Simulation summary

## TaCo2Al in #225
PBEsol results
unit-cell parameter a: 5.888 Å
experiment: a = 5.93 Å (298 K)

## LaYCu2O4 in #164, O-site F (site 2 of 2), 1 in 16
r2SCAN results
unit-cell parameter a: 3.717 Å
c lattice constant: 11.29 Å
d_avg (doped site to nearest atom): 2.065 Å
change in cell volume per atom: 0.962 %

## RbK2SbBr6 in R3, I substituting for Br (site 2 of 2), 1 in 18
PBEsol results
unit-cell parameter a: 8.070 Å
c lattice constant: 20.81 Å
d_avg (doped site to nearest atom): 3.019 Å
change in cell volume per atom: 1.035 %

## MgHf2Zr in #99, Mg-site Zn, 1 in 9
r2SCAN results
remark: doubtful: the k-mesh, or the interpolation on it, may be too coarse
unit-cell parameter a: 3.130 Å
c lattice constant: 9.103 Å
mean distance between the dopant and its 12 nearest neighbours: 3.157 Å

## Mo2Ga2C in #194, Ga-site Ni, 1 in 16
r2SCAN results
unit-cell parameter a: 3.038 Å
c lattice constant: 17.97 Å
mean distance between the dopant and its 10 nearest neighbours: 2.862 Å
change in cell volume per atom: -0.406 %

## orthorhombic MnCoGe
r2SCAN results
unit-cell parameter a: 5.906 Å
lattice parameter b: 3.824 Å
c lattice constant: 6.893 Å
mass per unit volume: 7.957 g cm⁻³
nearest-neighbor distance averaged over all atoms: 2.402 Å
separation of the closest pair of atoms: 2.302 Å
experiment: a = 5.919, b = 3.813, c = 7.062 Å (1.2 K, neutron powder diffraction, on the paper's own axes)

## Pd6Cu2Ge in #12, Ge-site As, 1 in 4
r2SCAN results
unit-cell parameter a: 8.276 Å
lattice parameter b: 3.987 Å
c lattice constant: 7.913 Å
mean distance between the dopant and its 12 nearest neighbours: 2.732 Å
change in cell volume per atom: 0.302 %

## ordered Ta0.75Nb0.25Co2 in #156, Co-site Ir (site 3 of 4), 1 in 24
PBEsol results
unit-cell parameter a: 4.709 Å
c lattice constant: 7.722 Å
mean distance between the dopant and its 6 nearest neighbours: 2.435 Å
change in cell volume per atom: 1.171 %

## GaAl4BN6 in #143, N-site C (site 1 of 4), 1 in 18
r2SCAN results
unit-cell parameter a: 5.258 Å
c lattice constant: 4.912 Å
d_avg (doped site to nearest atom): 1.603 Å
change in cell volume per atom: 1.092 %

## MgZn2Te3 in #36
HSE06 results
unit-cell parameter a: 4.405 Å
lattice parameter b: 7.235 Å
c lattice constant: 11.73 Å

## Pt13Ag3 in Amm2, Au substituting for Ag (next to 1 Ag and 11 Pt), 1 in 6
r2SCAN results
unit-cell parameter a: 7.909 Å
lattice parameter b: 7.966 Å
c lattice constant: 7.912 Å
mean distance between the dopant and its 12 nearest neighbours: 2.821 Å
change in cell volume per atom: 0.117 %

## Ge10Si5C in #6, Ge-site Al (site 3 of 10), 1 in 20
r2SCAN results
unit-cell parameter a: 6.679 Å
lattice parameter b: 3.814 Å
c lattice constant: 12.78 Å
d_avg (doped site to nearest atom): 2.016 Å
change in cell volume per atom: 0.037 %

## IrSnSe in #14, Sn-site As, 1 in 12
r2SCAN results
unit-cell parameter a: 6.419 Å
lattice parameter b: 6.349 Å
c lattice constant: 6.452 Å
mean distance between the dopant and its 4 nearest neighbours: 2.567 Å
change in cell volume per atom: -0.702 %

## Hf2Ta2C3 in #2
r2SCAN results
unit-cell parameter a: 3.226 Å
lattice parameter b: 5.486 Å
c lattice constant: 5.643 Å

## CuTiGe in #139, Ge-site Bi, 1 in 18
r2SCAN results
unit-cell parameter a: 3.653 Å
c lattice constant: 13.20 Å
mean distance between the dopant and its 9 nearest neighbours: 2.713 Å
change in cell volume per atom: 1.542 %

## Rh2Co3 in #187
PBEsol results
unit-cell parameter a: 2.589 Å
c lattice constant: 20.43 Å